Relaxed structures from a DFT study of interstitial Ti in C (Fd-3m)

They can include metastable forms and reference structures, such as a clean host or a free molecule. Learned potentials proposed many of the starting structures, and made any amorphous part.

A periodic cell (C128Ti, charge +3, net moment 1 μB), relaxed in r2SCAN with forces of up to 0.53 eV/Å left:
129
Lattice="7.1195 -7.1195 0 7.1195 0 7.1195 0 -7.1195 7.1195" pbc="T T T"
C 3.107 -2.242 1.322
C 1.321 -0.456 1.321
C 6.684 -5.787 1.352
C 4.896 -3.997 1.353
C 7.557 -8.457 2.222
C 5.784 -6.675 2.232
C 4.005 -4.896 2.232
C 2.224 -3.124 2.222
C 3.016 -0.547 3.023
C 6.672 -7.564 3.114
C 4.896 -5.786 3.119
C 8.428 -5.794 3.099
C 3.118 -4.009 3.114
C 6.673 -4.008 3.119
C 4.887 -2.251 3.101
C 1.337 -2.226 3.108
C 7.608 -10.191 4.009
C 9.312 -8.486 3.999
C 5.788 -8.443 4.006
C 4.006 -6.674 4.007
C 7.551 -6.678 4.002
C 2.238 -4.892 4.007
C 5.782 -4.897 4.007
C 4.003 -3.128 4.003
C 6.699 -9.309 4.9
C 4.897 -7.559 4.895
C 8.434 -7.577 4.888
C 3.122 -5.784 4.896
C 6.67 -5.786 4.895
C 10.05 -5.816 4.873
C 1.372 -3.982 4.9
C 4.895 -4.012 4.896
C 8.435 -4 4.898
C 3.104 -2.246 4.888
C 6.682 -2.246 4.899
C 4.867 -0.627 4.88
C 7.639 -11.981 5.832
C 5.817 -10.159 5.832
C 9.355 -10.231 5.793
C 11.105 -8.496 5.799
C 4.006 -8.447 5.784
C 7.568 -8.444 5.793
C 2.233 -6.674 5.785
C 5.782 -6.673 5.785
C 9.302 -6.693 5.798
C 4.006 -4.896 5.786
C 7.553 -4.897 5.787
C 5.783 -3.126 5.787
C 6.694 -11.106 6.696
C 4.9 -9.318 6.693
C 8.462 -9.338 6.681
C 3.114 -7.569 6.665
C 6.674 -7.559 6.677
C 10.234 -7.566 6.676
C 1.363 -5.783 6.693
C 4.893 -5.788 6.671
C 8.434 -5.784 6.686
C 3.121 -4.006 6.678
C 6.671 -4.01 6.675
C 10.194 -3.961 6.719
C 4.899 -2.246 6.687
C 8.453 -2.23 6.672
C 6.721 -0.487 6.717
C 12.025 -5.778 6.81
C 3.995 -6.684 7.546
C 7.579 -13.791 7.579
C 5.803 -11.994 7.608
C 9.342 -12.011 7.562
C 4.01 -10.222 7.578
C 7.575 -10.222 7.582
C 11.124 -10.24 7.571
C 2.221 -8.461 7.554
C 5.786 -8.456 7.562
C 9.344 -8.454 7.573
C 12.901 -8.47 7.579
C 7.557 -6.674 7.572
C 11.113 -6.685 7.598
C 5.781 -4.898 7.561
C 9.33 -4.9 7.577
C 7.561 -3.121 7.561
C 4.886 -7.599 8.416
C 3.081 -5.795 8.415
C 6.67 -5.781 8.448
C 4.899 -4.009 8.448
C 8.46 -11.123 8.462
C 6.677 -9.339 8.463
C 10.24 -9.345 8.46
C 8.455 -7.56 8.461
C 12.019 -7.573 8.469
C 10.228 -5.783 8.469
C 8.454 -4.008 8.452
C 6.676 -2.228 8.452
C 9.302 -13.806 9.306
C 7.56 -12.011 9.347
C 11.084 -12.022 9.289
C 5.787 -10.238 9.347
C 12.905 -10.222 9.335
C 3.993 -8.497 9.307
C 11.123 -8.452 9.349
C 5.772 -6.712 9.29
C 9.346 -6.675 9.349
C 7.577 -4.894 9.336
C 9.345 -10.232 9.351
C 7.565 -8.452 9.351
C 4.741 -5.936 9.966
C 10.239 -11.133 10.238
C 8.456 -9.343 10.241
C 12.023 -9.327 10.227
C 6.665 -7.56 10.24
C 10.238 -7.562 10.238
C 8.473 -5.778 10.229
C 6.753 -3.93 10.195
C 10.946 -13.971 10.935
C 9.298 -12.006 11.11
C 7.561 -10.237 11.124
C 11.127 -10.198 11.118
C 5.792 -8.501 11.112
C 9.347 -8.451 11.125
C 7.601 -6.671 11.12
C 13.159 -11.763 11.173
Ti 12.02 -12.893 11.835
C 12.073 -10.922 12.047
C 10.231 -9.332 12.015
C 8.47 -7.57 12.017
C 6.876 -5.733 12.051
C 9.332 -10.226 12.898
C 7.576 -8.469 12.9
C 13.023 -13.846 13.035
C 11.076 -11.904 13.038

A periodic cell (C128Ti, charge +2), relaxed in r2SCAN with forces of up to 0.38 eV/Å left:
129
Lattice="7.1195 -7.1195 0 7.1195 0 7.1195 0 -7.1195 7.1195" pbc="T T T"
C 6.656 -5.787 1.34
C 4.88 -4.003 1.343
C 3.107 -2.225 1.343
C 1.316 -0.455 1.337
C 7.54 -8.471 2.218
C 5.766 -6.67 2.237
C 3.99 -4.89 2.235
C 2.215 -3.115 2.232
C 6.657 -7.579 3.11
C 4.884 -5.794 3.109
C 8.446 -5.794 3.113
C 3.102 -4 3.124
C 6.679 -4.009 3.099
C 1.316 -2.234 3.115
C 4.888 -2.218 3.118
C 3.104 -0.45 3.121
C 7.538 -10.234 4.009
C 5.766 -8.453 4.018
C 9.327 -8.462 4.005
C 3.994 -6.669 4.02
C 7.562 -6.703 3.988
C 2.206 -4.883 4.018
C 5.797 -4.937 3.957
C 4.002 -3.106 3.999
C 4.945 -4.026 4.775
C 6.654 -9.349 4.904
C 4.885 -7.58 4.895
C 8.447 -7.577 4.898
C 3.086 -5.795 4.896
C 6.692 -5.821 4.868
C 10.229 -5.787 4.901
C 1.303 -4.002 4.901
C 8.486 -4.02 4.873
C 3.098 -2.223 4.91
C 6.729 -2.199 4.854
C 4.877 -0.441 4.912
C 6.035 -3.214 5.564
C 3.973 -4.951 5.74
C 7.66 -4.966 5.724
C 7.538 -12.01 5.797
C 5.765 -10.235 5.797
C 9.294 -10.216 5.791
C 3.992 -8.456 5.798
C 7.548 -8.464 5.788
C 11.054 -8.406 5.805
C 2.205 -6.672 5.808
C 5.796 -6.73 5.752
C 9.338 -6.68 5.786
C 6.902 -4.101 6.587
C 6.653 -11.122 6.688
C 4.882 -9.344 6.688
C 8.418 -9.33 6.696
C 3.106 -7.565 6.688
C 6.677 -7.589 6.679
C 10.182 -7.529 6.696
C 4.944 -5.913 6.665
C 1.303 -5.787 6.687
C 8.485 -5.818 6.67
C 11.996 -5.78 6.689
C 2.969 -3.97 6.72
C 10.228 -4.007 6.683
C 8.456 -2.22 6.68
C 6.644 -0.442 6.681
C 11.793 -9.11 6.832
Ti 5.005 -3.824 6.863
C 6.033 -5.123 7.477
C 7.539 -13.801 7.573
C 5.766 -12.013 7.575
C 9.294 -12.019 7.592
C 3.991 -10.235 7.573
C 7.536 -10.23 7.58
C 2.216 -8.454 7.574
C 5.773 -8.46 7.576
C 9.276 -8.409 7.597
C 12.851 -8.41 7.599
C 4.001 -6.689 7.586
C 7.584 -6.706 7.573
C 11.096 -6.656 7.585
C 9.339 -4.898 7.571
C 7.588 -3.129 7.558
C 10.885 -10.028 7.785
C 6.629 -2.245 8.443
C 8.419 -11.113 8.479
C 6.656 -9.342 8.47
C 4.889 -7.571 8.471
C 8.426 -7.551 8.478
C 11.982 -7.527 8.499
C 3.098 -5.779 8.468
C 6.727 -5.835 8.49
C 10.218 -5.772 8.471
C 8.454 -4.01 8.468
C 10.09 -9.224 8.586
C 11.793 -10.978 8.7
C 9.328 -13.804 9.347
C 7.55 -12.023 9.344
C 5.77 -10.235 9.349
C 11.057 -12.006 9.403
C 9.276 -10.212 9.402
C 12.852 -10.21 9.399
C 3.993 -8.456 9.353
C 7.536 -8.445 9.364
C 11.081 -8.399 9.41
C 5.77 -6.677 9.361
C 9.321 -6.656 9.366
C 7.557 -4.891 9.362
C 6.645 -4.008 10.247
C 10.182 -11.114 10.28
C 8.425 -9.33 10.26
C 11.982 -9.312 10.282
C 6.655 -7.557 10.254
C 10.206 -7.531 10.277
C 4.877 -5.779 10.25
C 8.439 -5.772 10.257
C 11.111 -13.797 11.133
C 9.337 -12.023 11.128
C 12.881 -12.013 11.139
C 7.585 -10.238 11.104
C 5.769 -8.45 11.133
C 7.544 -6.664 11.144
C 11.096 -10.225 11.154
C 9.322 -8.442 11.152
C 11.996 -11.121 12.028
C 10.217 -9.337 12.037
C 8.439 -7.552 12.036
C 6.653 -5.78 12.03
C 12.879 -13.79 12.916
C 11.112 -12.014 12.914
C 9.34 -10.239 12.911
C 7.557 -8.446 12.918

A periodic cell (C128Ti, charge +1, net moment 1 μB), relaxed in r2SCAN with forces of up to 0.35 eV/Å left:
129
Lattice="7.1195 -7.1195 0 7.1195 0 7.1195 0 -7.1195 7.1195" pbc="T T T"
C 6.695 -5.768 1.349
C 4.902 -3.997 1.341
C 3.116 -2.224 1.333
C 1.349 -0.439 1.342
C 7.577 -8.446 2.232
C 4.011 -4.888 2.229
C 2.219 -3.122 2.21
C 5.813 -6.643 2.259
C 6.693 -7.555 3.134
C 4.906 -5.766 3.135
C 8.468 -5.778 3.126
C 3.105 -4.039 3.082
C 6.682 -3.995 3.125
C 1.303 -2.233 3.082
C 4.883 -2.226 3.12
C 3.115 -0.455 3.118
C 2.197 -4.952 3.95
C 7.509 -10.262 3.951
C 9.303 -8.479 3.967
C 5.792 -8.447 4.019
C 4.011 -6.671 4.013
C 7.576 -6.667 4.022
C 5.787 -4.875 4.026
C 3.971 -3.149 3.968
C 2.915 -2.407 4.68
C 1.2 -4.137 4.763
C 6.652 -9.356 4.872
C 4.901 -7.559 4.904
C 8.468 -7.578 4.904
C 3.106 -5.818 4.864
C 6.681 -5.775 4.91
C 10.244 -5.78 4.898
C 4.873 -3.987 4.915
C 8.464 -4.001 4.9
C 6.688 -2.218 4.9
C 4.949 -0.403 4.89
C 9.115 -10.461 5.558
C 7.51 -12.069 5.758
C 5.774 -10.241 5.781
C 4.009 -8.454 5.789
C 7.534 -8.469 5.761
C 2.216 -6.69 5.779
C 5.785 -6.67 5.793
C 9.365 -6.659 5.798
C 3.972 -4.932 5.755
C 7.573 -4.888 5.793
C 5.813 -3.095 5.807
C 11.369 -8.231 5.921
C 8.28 -9.482 6.539
C 2.919 -4.216 6.499
Ti 10.245 -9.458 6.553
C 6.651 -11.151 6.665
C 4.896 -9.346 6.677
C 3.117 -7.567 6.673
C 6.674 -7.571 6.675
C 10.326 -7.401 6.745
C 1.305 -5.816 6.668
C 4.883 -5.782 6.676
C 8.463 -5.779 6.679
C 12.044 -5.752 6.69
C 6.688 -4.003 6.684
C 10.242 -4.001 6.678
C 8.465 -2.222 6.679
C 6.718 -0.415 6.694
C 5.105 -2.129 6.775
C 9.304 -12.051 7.543
C 7.534 -10.262 7.55
C 7.577 -13.788 7.573
C 5.793 -12.004 7.575
C 4.007 -10.232 7.569
C 2.23 -8.451 7.567
C 5.784 -8.457 7.565
C 13.011 -8.388 7.635
C 4.002 -6.676 7.563
C 7.569 -6.677 7.559
C 11.177 -6.59 7.624
C 5.787 -4.895 7.564
C 9.352 -4.888 7.569
C 7.577 -3.108 7.572
C 9.441 -8.29 7.729
C 11.365 -10.103 7.787
C 8.468 -11.114 8.442
C 3.116 -5.783 8.445
C 6.673 -5.794 8.444
C 8.456 -4.009 8.448
C 6.674 -9.347 8.451
C 4.892 -7.568 8.452
C 8.452 -7.538 8.484
C 12.062 -7.519 8.503
C 10.251 -5.754 8.48
C 4.948 -4.013 8.498
C 6.719 -2.209 8.487
C 10.323 -9.276 8.618
C 11.123 -12.012 9.345
C 4.002 -8.456 9.346
C 7.567 -8.462 9.344
C 5.781 -6.684 9.339
C 7.557 -4.907 9.328
C 9.352 -13.789 9.35
C 7.58 -11.999 9.353
C 5.785 -10.229 9.353
C 9.367 -10.224 9.363
C 12.936 -10.231 9.374
C 11.176 -8.399 9.432
C 9.352 -6.661 9.36
C 10.246 -11.122 10.244
C 8.463 -9.343 10.24
C 6.673 -7.579 10.229
C 4.887 -5.792 10.228
C 8.445 -5.812 10.21
C 6.657 -4.02 10.216
C 12.044 -9.332 10.269
C 10.251 -7.541 10.266
C 11.125 -13.796 11.128
C 9.355 -12.009 11.131
C 12.889 -12.025 11.116
C 7.572 -10.228 11.131
C 11.133 -10.229 11.135
C 5.787 -8.459 11.128
C 9.353 -8.454 11.13
C 7.558 -6.693 11.115
C 12.011 -11.128 12.015
C 10.241 -9.343 12.021
C 8.458 -7.575 12.011
C 6.659 -5.805 12.002
C 12.936 -13.766 12.909
C 11.131 -12.009 12.91
C 9.35 -10.232 12.909
C 7.577 -8.448 12.912

A periodic cell (C128Ti), relaxed in r2SCAN with forces of up to 0.50 eV/Å left:
129
Lattice="7.1195 -7.1195 0 7.1195 0 7.1195 0 -7.1195 7.1195" pbc="T T T"
C 6.446 -5.993 1.178
C 4.871 -4.021 1.314
C 3.1 -2.223 1.329
C 1.301 -0.451 1.314
C 7.548 -8.451 2.223
C 5.739 -6.701 2.221
C 3.989 -4.891 2.222
C 2.209 -3.111 2.222
C 6.67 -7.551 3.112
C 4.892 -5.772 3.11
C 8.484 -5.74 3.149
C 3.099 -4.004 3.112
C 6.704 -3.96 3.149
C 1.318 -2.222 3.113
C 4.881 -2.236 3.098
C 3.087 -0.44 3.098
C 7.546 -10.231 4.003
C 9.322 -8.453 4
C 5.789 -8.439 4.016
C 7.557 -6.65 4.002
C 4.002 -6.649 4.016
C 2.207 -4.891 4.003
C 5.789 -4.883 4.002
C 3.987 -3.118 4
C 6.67 -9.342 4.905
C 8.439 -7.559 4.893
C 4.894 -7.547 4.905
C 3.098 -5.772 4.904
C 6.668 -5.772 4.896
C 10.214 -5.783 4.891
C 1.3 -4.02 4.884
C 4.882 -4.004 4.895
C 8.455 -3.988 4.911
C 3.086 -2.236 4.893
C 6.66 -2.226 4.892
C 4.852 -0.473 4.862
C 7.45 -12.106 5.61
C 5.739 -10.232 5.754
C 9.318 -10.242 5.809
C 7.558 -8.45 5.803
C 11.093 -8.465 5.775
C 4.003 -8.439 5.803
C 2.207 -6.7 5.754
C 5.779 -6.661 5.793
C 9.324 -6.672 5.783
C 3.987 -4.884 5.803
C 7.555 -4.884 5.788
C 5.769 -3.116 5.782
C 6.446 -11.275 6.462
C 1.166 -5.994 6.459
C 11.904 -5.839 6.614
C 6.599 -0.537 6.615
C 4.891 -9.343 6.683
C 8.483 -9.306 6.713
C 3.099 -7.55 6.679
C 6.669 -7.558 6.682
C 10.214 -7.563 6.671
C 4.883 -5.774 6.682
C 8.442 -5.777 6.675
C 3.137 -3.959 6.713
C 6.663 -4 6.675
C 10.217 -4.003 6.671
C 4.878 -2.228 6.67
C 8.439 -2.223 6.672
C 7.45 -13.965 7.466
C 5.595 -12.105 7.468
C 12.862 -8.484 7.549
C 11.076 -6.696 7.549
Ti 7.64 -11.924 7.649
C 3.989 -10.233 7.562
C 11.145 -10.192 7.577
C 5.79 -8.452 7.571
C 2.209 -8.449 7.561
C 9.367 -8.415 7.577
C 3.987 -6.652 7.571
C 7.555 -6.664 7.568
C 5.775 -4.885 7.568
C 9.329 -4.889 7.564
C 7.551 -3.112 7.563
C 9.53 -11.799 7.774
C 7.759 -10.03 7.773
C 6.66 -2.224 8.45
C 6.702 -9.305 8.496
C 10.288 -9.274 8.491
C 4.882 -7.56 8.45
C 11.981 -7.58 8.453
C 8.453 -7.541 8.465
C 6.662 -5.779 8.454
C 10.218 -5.782 8.451
C 3.137 -5.741 8.494
C 4.9 -3.989 8.466
C 8.441 -4 8.453
C 8.694 -10.872 8.701
C 9.318 -13.764 9.331
C 5.796 -10.242 9.332
C 12.902 -10.222 9.35
C 3.986 -8.453 9.335
C 5.768 -6.673 9.338
C 9.336 -6.657 9.35
C 7.55 -4.889 9.341
C 11.144 -11.996 9.382
C 7.565 -8.416 9.381
C 11.139 -8.419 9.362
C 7.76 -11.802 9.542
C 9.481 -10.081 9.492
C 12.026 -9.323 10.249
C 6.66 -7.562 10.226
C 10.238 -7.535 10.249
C 4.879 -5.783 10.225
C 8.439 -5.781 10.229
C 6.659 -4.003 10.23
C 10.287 -11.081 10.299
C 8.481 -9.275 10.299
C 11.094 -13.797 11.107
C 12.863 -12.024 11.09
C 5.764 -8.467 11.106
C 7.535 -6.695 11.089
C 9.368 -11.996 11.158
C 7.564 -10.192 11.158
C 11.14 -10.21 11.154
C 9.347 -8.419 11.152
C 6.6 -5.839 11.917
C 11.982 -11.119 11.994
C 10.237 -9.323 12.037
C 8.44 -7.578 11.994
C 12.839 -13.839 12.854
C 11.076 -12.023 12.877
C 9.336 -10.222 12.915
C 7.535 -8.483 12.878

A periodic cell (C128Ti, charge +2), relaxed in r2SCAN with forces of up to 0.45 eV/Å left:
129
Lattice="7.1195 -7.1195 0 7.1195 0 7.1195 0 -7.1195 7.1195" pbc="T T T"
C 6.686 -5.769 1.349
C 4.896 -3.998 1.342
C 3.116 -2.225 1.334
C 1.349 -0.438 1.344
C 7.576 -8.443 2.235
C 4.006 -4.893 2.227
C 2.216 -3.121 2.21
C 5.802 -6.645 2.257
C 6.686 -7.553 3.132
C 4.898 -5.767 3.134
C 8.462 -5.777 3.124
C 3.102 -4.035 3.082
C 6.674 -3.993 3.129
C 1.303 -2.232 3.083
C 4.884 -2.218 3.118
C 3.117 -0.448 3.114
C 7.517 -10.253 3.963
C 9.295 -8.46 3.961
C 5.788 -8.444 4.019
C 4.006 -6.675 4.009
C 7.567 -6.662 4.019
C 2.202 -4.946 3.955
C 5.778 -4.874 4.027
C 3.971 -3.135 3.966
C 2.912 -2.368 4.664
C 1.21 -4.122 4.779
C 6.658 -9.353 4.885
C 4.896 -7.559 4.904
C 8.457 -7.567 4.898
C 3.103 -5.819 4.867
C 6.674 -5.772 4.908
C 10.247 -5.774 4.893
C 4.868 -3.98 4.921
C 8.464 -4.001 4.901
C 6.695 -2.216 4.897
C 4.967 -0.39 4.875
C 9.126 -10.438 5.582
C 7.517 -12.057 5.768
C 5.776 -10.236 5.785
C 4.006 -8.453 5.789
C 7.533 -8.447 5.772
C 2.217 -6.691 5.78
C 5.778 -6.665 5.791
C 9.36 -6.656 5.78
C 3.972 -4.936 5.766
C 7.573 -4.89 5.79
C 5.826 -3.096 5.806
C 11.395 -8.221 5.889
Ti 10.362 -9.519 6.498
C 2.914 -4.236 6.535
C 8.328 -9.376 6.644
C 6.659 -11.136 6.668
C 4.893 -9.344 6.677
C 3.116 -7.567 6.676
C 6.662 -7.559 6.677
C 10.303 -7.433 6.701
C 1.303 -5.818 6.67
C 4.884 -5.784 6.684
C 8.463 -5.78 6.675
C 12.036 -5.758 6.684
C 6.695 -4.005 6.685
C 10.24 -4.001 6.678
C 8.467 -2.222 6.68
C 6.724 -0.409 6.695
C 5.141 -2.125 6.777
C 7.577 -13.785 7.578
C 9.296 -12.06 7.561
C 5.789 -12.003 7.576
C 4.005 -10.232 7.568
C 7.534 -10.249 7.573
C 2.23 -8.451 7.569
C 5.777 -8.454 7.567
C 9.332 -8.395 7.626
C 13.02 -8.38 7.642
C 4.001 -6.677 7.567
C 7.564 -6.674 7.557
C 11.154 -6.615 7.613
C 5.797 -4.898 7.566
C 9.35 -4.892 7.566
C 7.58 -3.108 7.574
C 11.392 -10.133 7.798
C 6.678 -5.794 8.447
C 8.457 -4.01 8.447
C 8.458 -11.122 8.454
C 6.662 -9.344 8.462
C 4.892 -7.565 8.456
C 8.443 -7.55 8.47
C 12.05 -7.525 8.496
C 3.118 -5.787 8.454
C 10.244 -5.766 8.47
C 4.966 -4.027 8.511
C 6.724 -2.208 8.492
C 10.303 -9.321 8.588
C 4 -8.453 9.344
C 7.564 -8.464 9.347
C 5.784 -6.681 9.34
C 9.353 -6.676 9.345
C 7.561 -4.905 9.331
C 9.35 -13.788 9.352
C 7.567 -12.002 9.359
C 11.128 -12.016 9.352
C 5.777 -10.23 9.356
C 9.36 -10.241 9.365
C 12.945 -10.23 9.382
C 11.154 -8.409 9.406
C 10.247 -11.128 10.248
C 8.463 -9.346 10.241
C 6.678 -7.574 10.228
C 4.893 -5.791 10.231
C 8.446 -5.814 10.208
C 6.666 -4.017 10.226
C 12.036 -9.337 10.263
C 10.244 -7.551 10.256
C 11.127 -13.789 11.124
C 9.351 -12.01 11.131
C 12.894 -12.021 11.12
C 7.573 -10.231 11.131
C 11.131 -10.231 11.135
C 5.797 -8.455 11.123
C 9.351 -8.455 11.13
C 7.561 -6.69 11.117
C 12.015 -11.125 12.016
C 10.24 -9.343 12.021
C 8.458 -7.574 12.011
C 6.667 -5.794 12.005
C 12.945 -13.758 12.911
C 11.131 -12.006 12.909
C 9.351 -10.231 12.909
C 7.58 -8.447 12.913

A periodic cell (C128Ti, charge +2), relaxed in r2SCAN with forces of up to 0.49 eV/Å left:
129
Lattice="7.1195 -7.1195 0 7.1195 0 7.1195 0 -7.1195 7.1195" pbc="T T T"
Ti 1.477 -2.399 1.133
C 6.697 -5.772 1.304
C 4.929 -3.997 1.314
C 1.416 -0.305 1.329
C 3.375 -2.118 1.409
C 5.799 -6.666 2.185
C 4.032 -4.89 2.196
C 7.566 -8.386 2.253
C 2.51 -3.002 2.429
C 6.678 -7.543 3.098
C 4.913 -5.786 3.077
C 8.477 -5.757 3.099
C 3.203 -4.017 3.14
C 6.692 -4.001 3.076
C 4.959 -2.199 3.121
C 3.164 -0.397 3.125
C 1.42 -2.193 3.219
C 7.596 -10.233 3.994
C 5.798 -8.456 3.975
C 9.388 -8.399 4.036
C 4.017 -6.672 3.969
C 7.586 -6.668 3.974
C 2.244 -4.887 3.98
C 5.796 -4.896 3.96
C 4.06 -3.101 4.013
C 6.68 -5.806 4.836
C 8.455 -4.025 4.83
C 6.656 -2.223 4.832
C 6.697 -9.337 4.869
C 4.912 -7.565 4.855
C 8.477 -7.542 4.885
C 3.128 -5.78 4.861
C 10.25 -5.758 4.882
C 1.363 -4 4.876
C 4.901 -4.008 4.855
C 3.15 -2.208 4.893
C 4.92 -0.425 4.88
C 5.794 -6.681 5.746
C 4.011 -4.892 5.75
C 7.554 -4.937 5.703
C 5.75 -3.124 5.711
C 7.585 -12.001 5.759
C 5.807 -10.222 5.76
C 9.365 -10.222 5.765
C 4.03 -8.446 5.751
C 7.584 -8.447 5.759
C 11.142 -8.436 5.767
C 2.243 -6.661 5.752
C 9.36 -6.666 5.758
C 8.267 -2.356 6.413
C 6.563 -4.112 6.528
C 6.698 -11.112 6.649
C 4.927 -9.328 6.644
C 6.691 -7.564 6.64
C 3.199 -7.502 6.624
C 1.362 -5.766 6.64
C 4.899 -5.787 6.635
C 8.455 -5.81 6.614
C 3.129 -3.998 6.645
C 4.893 -2.224 6.633
C 6.691 -0.437 6.645
C 8.474 -9.334 6.65
C 10.25 -7.551 6.653
C 12.027 -5.764 6.656
C 10.221 -3.972 6.669
C 7.36 -3.307 7.327
C 7.594 -13.767 7.527
C 5.806 -12.001 7.539
C 9.363 -11.998 7.539
C 7.584 -10.223 7.537
C 11.129 -10.227 7.532
C 5.815 -8.44 7.54
C 9.359 -8.443 7.538
C 12.888 -8.438 7.52
C 7.57 -6.682 7.529
C 11.13 -6.655 7.54
C 4.058 -6.632 7.541
C 5.751 -4.93 7.516
C 9.325 -4.927 7.513
C 4.06 -10.208 7.554
C 2.503 -8.216 7.636
C 8.265 -4.23 8.281
C 8.473 -11.11 8.426
C 6.701 -9.332 8.429
C 10.246 -9.336 8.425
C 8.47 -7.557 8.425
C 12.016 -7.55 8.424
C 4.958 -7.521 8.442
C 6.655 -5.81 8.419
C 10.238 -5.774 8.432
C 3.15 -5.748 8.432
C 4.892 -4.008 8.415
C 6.563 -2.248 8.391
C 7.584 -12.002 9.314
C 11.143 -11.994 9.325
C 5.815 -10.219 9.322
C 9.358 -10.222 9.317
C 12.887 -10.241 9.32
C 7.584 -8.442 9.318
C 11.13 -8.445 9.314
C 5.809 -6.658 9.326
C 9.355 -6.667 9.316
C 7.528 -4.933 9.309
C 9.388 -13.725 9.36
C 4.134 -8.37 9.389
C 10.25 -11.108 10.209
C 8.47 -9.335 10.203
C 12.016 -9.335 10.209
C 10.246 -7.557 10.203
C 6.703 -7.548 10.212
C 4.92 -5.761 10.218
C 8.471 -5.776 10.201
C 6.691 -3.994 10.202
C 11.154 -13.756 11.125
C 9.359 -12.002 11.094
C 12.92 -11.992 11.107
C 7.57 -10.231 11.077
C 11.131 -10.221 11.103
C 5.811 -8.433 11.102
C 9.354 -8.443 11.093
C 7.585 -6.659 11.099
C 12.027 -11.103 11.997
C 10.237 -9.329 11.985
C 8.47 -7.557 11.982
C 6.696 -5.768 11.991
C 9.325 -10.246 12.833
C 7.529 -8.449 12.828
C 12.92 -13.772 12.884
C 11.132 -11.985 12.894

A periodic cell (C128Ti), relaxed in r2SCAN with forces of up to 0.61 eV/Å left:
129
Lattice="7.1195 -7.1195 0 7.1195 0 7.1195 0 -7.1195 7.1195" pbc="T T T"
C 1.954 -1.613 0.539
C 6.648 -5.815 1.344
C 4.868 -4.013 1.326
C 3.041 -2.276 1.342
C 1.065 -0.786 1.285
C 5.762 -6.698 2.226
C 3.984 -4.908 2.216
C 2.195 -3.159 2.243
C 7.456 -8.542 2.287
C 6.65 -7.589 3.124
C 4.883 -5.794 3.099
C 3.093 -4.022 3.111
C 6.642 -4.006 3.108
C 1.308 -2.257 3.133
C 4.855 -2.217 3.088
C 3.111 -0.399 3.149
C 8.398 -5.749 3.193
C 7.552 -10.262 4.017
C 5.783 -8.471 3.987
C 9.321 -8.451 3.997
C 4.008 -6.688 3.974
C 7.539 -6.683 4.01
C 2.215 -4.902 3.991
C 5.764 -4.901 3.996
C 3.978 -3.115 3.988
C 4.928 -7.592 4.839
C 3.122 -5.772 4.849
C 6.667 -9.366 4.895
C 8.44 -7.571 4.892
C 6.675 -5.796 4.876
C 10.219 -5.784 4.91
C 1.329 -4.023 4.897
C 4.874 -4.003 4.879
C 8.437 -4 4.907
C 3.096 -2.228 4.886
C 6.645 -2.236 4.877
C 4.881 -0.452 4.893
C 4.058 -8.537 5.689
C 2.28 -6.686 5.682
C 5.816 -6.674 5.736
C 7.544 -12.027 5.781
C 5.78 -10.265 5.786
C 9.331 -10.244 5.784
C 7.558 -8.47 5.777
C 11.102 -8.464 5.779
C 9.327 -6.683 5.786
C 4 -4.894 5.774
C 7.545 -4.906 5.779
C 5.758 -3.127 5.776
C 3.414 -7.54 6.418
C 1.287 -5.77 6.643
C 4.954 -5.761 6.623
C 8.389 -2.319 6.63
C 6.615 -0.483 6.645
C 6.662 -11.143 6.681
C 4.898 -9.38 6.659
C 8.442 -9.356 6.674
C 6.677 -7.58 6.656
C 10.216 -7.576 6.672
C 8.436 -5.798 6.671
C 11.996 -5.803 6.675
C 3.11 -4.006 6.688
C 6.642 -4.035 6.668
C 10.212 -4.022 6.669
C 4.864 -2.243 6.668
C 4.245 -6.796 7.307
C 7.5 -3.178 7.548
C 7.447 -13.88 7.558
C 5.764 -12.033 7.566
C 9.325 -11.924 7.634
C 3.969 -10.245 7.552
C 7.541 -10.237 7.569
C 11.111 -10.243 7.572
C 5.798 -8.491 7.551
C 9.327 -8.464 7.563
C 12.86 -8.491 7.561
C 7.549 -6.69 7.557
C 11.104 -6.69 7.564
C 5.774 -4.902 7.554
C 9.321 -4.911 7.56
Ti 2.409 -6.883 7.772
C 6.662 -9.36 8.445
C 4.915 -7.592 8.392
C 11.992 -7.584 8.45
C 6.658 -5.798 8.445
C 10.214 -5.798 8.448
C 8.41 -11.095 8.474
C 10.217 -9.35 8.455
C 8.437 -7.576 8.451
C 4.894 -4.009 8.461
C 8.422 -4.038 8.452
C 6.603 -2.291 8.467
C 10.178 -12.656 8.776
C 12.87 -10.265 9.344
C 5.753 -10.237 9.332
C 7.544 -8.465 9.338
C 11.107 -8.468 9.341
C 3.949 -8.431 9.303
C 5.764 -6.684 9.322
C 9.328 -6.689 9.339
C 7.544 -4.921 9.344
C 7.532 -12.02 9.356
C 11.175 -11.931 9.416
C 9.326 -10.222 9.361
C 9.431 -13.548 9.607
C 12 -9.359 10.233
C 8.435 -9.347 10.234
C 6.653 -7.574 10.222
C 10.222 -7.578 10.225
C 4.902 -5.786 10.247
C 8.441 -5.803 10.231
C 6.661 -4.027 10.238
C 10.232 -11.082 10.283
C 12.902 -12.034 11.134
C 7.538 -10.24 11.119
C 11.109 -10.232 11.139
C 5.754 -8.461 11.107
C 9.333 -8.472 11.116
C 7.551 -6.694 11.12
C 11.131 -13.796 11.151
C 9.313 -11.982 11.171
C 12.006 -11.142 12.019
C 10.226 -9.372 11.999
C 8.455 -7.59 12.001
C 6.663 -5.808 12.015
C 12.875 -13.816 12.895
C 11.11 -12.027 12.911
C 9.319 -10.257 12.893
C 7.536 -8.483 12.887
